At the RS-DDH level, LiAlSiO4 [I-4] shows a theoretical band-gap energy of 9.2 eV.

At the SOGGA11 level, Ca6STeSe4 [C2/m] shows a theoretical band-gap energy of 1.9 eV.

According to TM, HfTeH2 [R-3m] has a theoretical band-gap energy of 0.2 eV.

According to HSE12, CdGaAlSSe3 [P1] (+2% biaxial strain in the (001) plane) has a volume of 26 Å³ per atom.

At the r2SCAN level, Ge4RuP4 [P1] (+1.5% biaxial strain in the (001) plane) shows a theoretical band-gap energy of 1.2 eV.

According to TASK, Fr2MnI2Cl4 [I4/mmm] (+0.5% biaxial strain in the (001) plane) has a net spin moment of 0.3 μ_B/atom.

According to HISS, Sr2CaSbBrCl2 [P4/mmm] has a theoretical band-gap energy of 2.6 eV.

At the r2SCAN level, ordered Zn0.2Hg0.8S0.2Se0.2Te0.6 [Cm] (remark: without LO-TO splitting) shows a highest Γ-point phonon frequency of 242 1/cm.

According to HISS, Rh2PdSi2 [P4/mbm] has a D(E) averaged from about 0.2 eV below to about 0.2 eV above E_F of 0.271 states/eV per atom.

According to BEEF-vdW, CaHfIrAl [F-43m] (remark: without LO-TO splitting) has a highest Γ-point phonon frequency of 305 1/cm.

As measured, CdTe (P63mc) has a band gap of 1.47 eV (film, UV-Vis absorption). According to HISS, hexagonal cadmium(II) telluride has a theoretical band-gap energy of 1.9 eV.

At the r2SCAN level, Au2SbTe [P-6m2] (on the lattice of Cu2SbTe) shows a theoretical band-gap energy of 0.0 eV.

According to PBEsol, In3Al3Sb2As4 [P3m1] (-2% biaxial strain in the (11-20) plane) (remark: without LO-TO splitting) has a highest Γ-point phonon frequency of 373 1/cm.

According to PBEsol, SrIr3Ga2 [P6/mmm] has a volume of 17 Å³ per atom.

At the SevenNet-0 (machine-learned potential) level, TiPt2Cu [I4/mmm] shows a lowest optical phonon frequency at Γ (imaginary shown as negative) of 71.91 1/cm.

At the PBEsol level, RbCa2Cl5 [Immm] (+1.2% shear strain between [010] and [100]) (remark: without LO-TO splitting) shows a highest Γ-point phonon frequency of 253 1/cm.

According to PET-OMAD-S (machine-learned potential), RuCuP [F-43m] (on the lattice of RuPdP) (remark: without LO-TO splitting) has a highest Γ-point phonon frequency of 329 1/cm.

According to PET-MAD-S 1.6 (machine-learned potential), FrLi3S2 [P-3m1] has a volume of 33 Å³ per atom.

As measured, K3Zn2F7 (I4/mmm) has a volume of 14.60 Å³/atom (diffraction). At the optB88-vdW level, Ruddlesden-Popper K3Zn2F7 shows a volume of 15 Å³ per atom.

At the r²SCAN+D3(BJ) level, Bi2SO6 [C2/c] shows a static dielectric constant ε_0 of 37.

According to HSE06, GaSb2O4Br [P4/mmm] (on the lattice of InSb2O4Br) has an onset energy of strong light absorption (abs. coeff. 10/μm) of 3.653 eV, a spectral reflectance at 589 nm of 17.44 %, a RI at 589 nm of 2.434, an extinction coefficient κ (λ = 589 nm) of 0.000, a RI at 193 nm of 2.712 and an extinction coefficient κ (λ = 193 nm) of 2.033.

According to LDA, TiGeSi [C2/m] has a D(E) averaged from about 0.2 eV below to about 0.2 eV above E_F of 0.540 states/eV per atom.

At the r2SCAN level, GaAl2N2P [P3m1] (-2.25% uniaxial strain along [11-20], other dimensions held) shows a ⟨d_NN⟩ of 1.978 Å, a shortest Ga–neighbor distance in the first coordination shell of 1.957 Å and a maximum first-shell Ga–neighbour separation r_max of 2.021 Å.

At the r²SCAN-L level, LaLu3S4F4 [Imm2] shows a m_e* of 0.44 m_0.

According to rVV10, KSnFI2 [P21/m] has a lowest optical phonon frequency at Γ (imaginary shown as negative) of 32.64 1/cm.

According to PBEsol on HSE06 bands + SOC, tetragonal lead(II) titanate [P4mm] (+1.5% uniaxial strain along [110]) has a μ_h (300 K, directional average) of 68.05 cm² V⁻¹ s⁻¹, a μ_h along the stress axis at 300 K of 83.90 cm² V⁻¹ s⁻¹ and a 300 K mobility of holes averaged over directions perpendicular to the stress of 60.12 cm² V⁻¹ s⁻¹.

According to r2SCAN, KRb2ScCl6 [R-3] (remark: doubtful) has a m_h* (harmonic average over directions) of 5.817 m_0.

At the HSE06 level, AgCu2PS4 [Pmn21] (+1.6% biaxial strain in the (001) plane) shows a theoretical lowest direct band-gap energy E_dir of 2.508 eV.

At the PBEsol level, ordered Hg0.8Mg0.2Se0.4Te0.6 [Imm2] shows a volume of 32 Å³ per atom.

According to r2SCAN, Ni2CuAl [I4/mmm] (+0.5% biaxial strain in the (001) plane) (remark: without LO-TO splitting) has a highest Γ-point phonon frequency of 335 1/cm.

At the r2SCAN level, Co4Pd [Immm] shows a formation energy of 0.0 eV per atom.

At the r²SCAN+SOC level, AgLi2LaP2 [P-3m1] (-1.5% uniaxial strain along [0001]) shows a total energy per atom referenced to zero strain of 1.551 meV atom⁻¹ and an applied uniaxial stress (σ > 0 for tension) of -1.826 GPa.